compound; symmetry; case; method; remark; ionization energy [eV]; observed
Pb2SnSe3; P-3m1; (11-20) surface, 4.3 Å film; revTPSS; -; 4.61; -
monoclinic In6 S1 Se5; Cm, monoclinic; atomically thin sheet, 2 layers; r²SCAN+rVV10; doubtful; 6.02; -
rhombohedral As2 Ga5 P1 Sb2; R3m, rhombohedral; (112̄0)-oriented surface, 6.2 Å film; PBEsol; -; 4.92; -
SnS2; -; sheet; HSE06; -; 7.43; -
WMoS3Te; Pm; sheet, 2 layers; r²SCAN+rVV10; doubtful; 6.03; -
zinc-blende AlAs; -; (110)-oriented surface, 10.0 Å film; LDA; -; 5.52; AlAs (F-43m): ionisation energy = 6 eV
rhombohedral Al1 In1 S3; R3̄, rhombohedral; (101̄0)-oriented surface, 7.3 Å film; PBE+D3; -; 6.42; -
orthorhombic Sb2Se3; Pnma; sheet, 2 layers; r2SCAN; -; 5.32; Sb2Se3 (orthorhombic, Pbnm setting, Pnma): ionisation energy = 5.13 eV ((100) face, XPS valence band edge and secondary electron cut-off)
cubic PbF₂; -; (111)-oriented surface, 6.8 Å film; optB88-vdW; -; 6.79; -
hexagonal ordered In₀.₅Ga₀.₅Te; P6₃mc, hexagonal; atomically thin sheet, 1 layer; r²SCAN+D3(BJ)-ATM; doubtful; 5.54; -
rock-salt KCl; Fm-3m; (110) surface, 11.0 Å film; r2SCAN; -; 6.05; KCl (Fm-3m): ionisation energy = 8.6 eV (slow-electron absorption)
Pb5SSe2Te2; R3m; (11-20) surface, 4.4 Å film; PBEsol; -; 4.78; -
Mg2SSe; R-3m; (11-20) surface, 7.5 Å film; HSE06@PBE; -; 5.76; -
CuTlSe2; I-42d; (110) surface, 6.2 Å film; PBE+D3(BJ); -; 4.94; -
tetragonal Si2 Sn1; I4̄m2, tetragonal; (100)-oriented surface, 4.1 Å film, hydrogen-capped; LDA; -; 4.94; -
monoclinic Al1 Cl3; C2/m, monoclinic; atomically thin sheet, 5 layers; PBE0@PBE; -; 9.15; -
tetragonal Cd1 Mo1 O6 Te1; P4̄2₁m, tetragonal; atomically thin sheet, 1 layer; HSE06@PBE; -; 8.95; -
orthorhombic N6 Sc5 Y1; Cmmm, orthorhombic; (010)-oriented surface, 13.6 Å film; r2SCAN; -; 3.94; -
WMoTe4; Pmmn; sheet, 1 layer; r²SCAN+rVV10; -; 4.95; -
9R-ZnS; R3m; (11-20) surface, 5.6 Å film; PBE; -; 6.25; ZnS (phase not stated): ionisation energy = 7.5 eV (photothreshold)
trigonal Al1 Ga2 Sb3; P3m1, trigonal; (112̄0)-oriented surface, 8.8 Å film; r2SCAN; -; 4.86; -
monoclinic ordered Ge₀.₂₅Si₀.₇₅; C2/m, monoclinic; (001)-oriented surface, 13.4 Å film, hydrogen-capped; r2SCAN; -; 4.90; -
rhombohedral Bi1 Sb1 Se1 Te2; R3m, rhombohedral; atomically thin sheet, 3 layers; HSE06; doubtful; 4.89; -
LiInTe2; P3m1; (11-20) surface, 9.0 Å film; PBEsol; -; 5.55; -
trigonal Ge1 S1 Se1; P3m1, trigonal; atomically thin sheet, 3 layers; HSE06; doubtful: the step to a band edge, which was taken from another method's bands, may not hold here; 5.83; -
Bi2Sb2S3Te3; -; sheet; revPBE; doubtful; 5.97; -
chalcopyrite CuGaSe₂; -; (110)-oriented surface, 7.9 Å film; MS2; -; 5.22; -
Bi1 S3 Sc3 Se2 Te1; -; atomically thin sheet; PBE+SOC; doubtful; 5.98; -
monoclinic Pt1 S2 Se2 Sn1; Pm, monoclinic; atomically thin sheet, 2 layers; LDA; doubtful; 5.48; -
cubic Hg; Im3̄m, cubic; (001)-oriented surface, 3.8 Å film; WC; -; 5.10; -
trigonal As1 O6 Pb1 Sb1; P312, trigonal; (112̄0)-oriented surface, 5.2 Å film; PBE; -; 6.71; -
monoclinic Ga1 O3 Sc1; C2/m, monoclinic; (001)-oriented surface, 17.6 Å film; LDA; -; 6.93; -